Computed values

PBEsol gives B2 ruthenium aluminide in No. 221 a magnetic moment of 0.0 μB/atom.

HSE06 predicts that Cs2SeF6 in No. 164 has a theoretical least direct gap of 5.73 eV.

r2SCAN+U gives LiNbO3-type FeInO3 in No. 161 a volume of 11 Å³/atom. In the lab, FeInO3 (P63/mmc) shows a volume of 11.67 Å³/atom (296 K, diffraction).

r2SCAN+rVV10 gives beryllium fluoride in No. 217 a lowest optical vibration at Γ of 68 cm⁻¹ and a highest vibration at Γ, with the longitudinal shift of 963 cm⁻¹.

r2SCAN+rVV10 gives CuRhBr4 in No. 10 a volume of 23 Å³/atom.

r2SCAN+U predicts that Li3FeF6 in Fm-3m has a formation energy of -2.8 eV/atom.

rev-vdW-DF2 predicts that Sr2CuO3 in Immm has a volume of 15 Å³/atom. As measured, it has a volume of 14.54 Å³/atom (diffraction).

r2SCAN+rVV10 gives Li2InBi in No. 225 a volume of 22 Å³/atom.